formula; case; functional; lattice thermal conductivity along c at 300 K by the Boltzmann equation in r2SCAN [W/(m K)]; ratio of the lattice thermal conductivity to the linear expansion at 300 K in r2SCAN [MW/m]; experiment
hafnon (HfO4Si); temperature: 300; DFT-r2SCAN; 22.16; 7.23; thermal conductivity 11 W/(m K) (polycrystal, 295 K)